Calculated properties

r²SCAN+rVV10 gives CsTaTe3 [P63/mmc] a compression modulus of 22 GPa.
a fit to the RPA's screening (on r²SCAN's bands) gives AgInSi2O6 [C2/c] an inverse range of the dielectric screening of 1.44 Å⁻¹.
r²SCAN+rVV10 gives Rb2AgVSe4 [Fddd] a volume of 30 Å³ per atom. Experimentally, Rb2AgVSe4 (Fddd) has a volume of 30.71 Å³/atom (diffraction).
HSE06 hybrid DFT gives TlGd4Al3Ta2O16 [C2/c] a calculated smallest valence-to-conduction band separation at the same k-point of 4.50 eV.